formula, space group, case, observed, theory, result
cubic zirconium dioxide, -, -, band gap 5.7 eV (cubic), GW (G0W0@PBEsol), calculated electronic band gap 4.77 eV
Sn2Au3Pd3, "Pmm2, No. 25", -, -, SevenNet-l3i5 (machine-learned potential), enthalpy of formation -0.28 eV/atom
OsCdSrO4, "I4mm, No. 107", -, -, HSE06 hybrid DFT, calculated electronic band gap 0.00 eV
RuTiP, "P-62m, No. 189", using the ScRuP cell parameters, "unstrained RuTiP (P-62m): band gap 0 eV (a metal, no gap)", DFT (PBE), calculated electronic band gap 0.00 eV
GaInP2, "P3m1, No. 156", -, "GaInP2 (alloy, F-43m): band gap 1.9 eV (295 K)", DFT-LDA, calculated minimum direct band gap 0.303 eV
palladium, "Fm-3m, No. 225", -, volume 14.71 Å³/atom (diffraction), DFT (PBE), atomic volume 15.4 Å3/atom
manganese aluminum, "Pm-3m, No. 221", under +3% shear between [110] and [001], "unstrained MnAl (τ, P4/mmm): ordered moment 1.94 μB (for Mn)", DFT (PBE), mean density of states in a window of roughly ±0.2 eV centred on E_F 0.981 states/eV per atom; avg. Fermi velocity v_F 2.682 10⁵ m/s; DOS spin polarization near E_F -82.81 %; maximum local spin moment 1.844 μ_B; E_strained − E_unstrained 3.150 meV atom⁻¹; τ_shear 2.714 GPa
4H-silicon carbide, -, "initial structure: P63mc, variant 1", -, DFT (PBEsol), relative total energy (R3m phase taken as zero) -0.44 meV atom⁻¹